DFT (r2SCAN) gives HfRhGe (space group Pnma) a calculated E_gap of 0.00 eV.

AM05 predicts that BaNiCl6 (space group R-3m) (P = 4 GPa) has a calculated E_gap of 0.00 eV.

hybrid DFT (HSE06) gives Au2Co2TeO6 (space group C2/m) (ε_biax = +3% in the (010) plane) a calculated E_gap of 1.09 eV.

DFT (r2SCAN) gives NbV3 (space group P4/nmm) a calculated E_gap of 0.00 eV.

DFT (r2SCAN) gives Mn4SSe3 (space group Amm2) (same cell size and shape as Zn4SSe3) a calculated E_gap of 0.00 eV.

hybrid DFT (HSE06) predicts that Ba2Sc2Sn2O (space group I4/mmm) has a calculated E_gap of 0.00 eV.

DFT-LDA gives ScSbSTe2 (space group Cm) a calculated E_gap of 0.00 eV.

rMS-RPBEl predicts that vanadium nitride (VN) (space group I4/mmm) (same cell size and shape as MnN) has a calculated E_gap of 0.00 eV. Experimentally, unstrained VN (NaCl type, Fm-3m) has a band gap of 0 eV (a metal, no gap).

hybrid DFT (HSE06) gives ilmenite-type magnesium metagermanate (under uniaxial strain of -1.5% in the [1-100] direction) a calculated E_gap of 6.06 eV. Experimentally, unstrained MgGeO3 (Pbca) has an optical gap of 5.68 eV (polycrystal, 295 K, diffuse reflectance).

evGW0@r²SCAN predicts that ZrTeSe4 (space group C2/m) has a calculated E_gap of 1.07 eV.

HISS predicts that C4H6N6O3 (space group C2/c) (+1.2% biaxial strain in the (001) plane) has a calculated E_gap of 4.05 eV.

DFT (PBEsol) predicts that Hf2AlN (space group R-3m) has a calculated E_gap of 0.00 eV.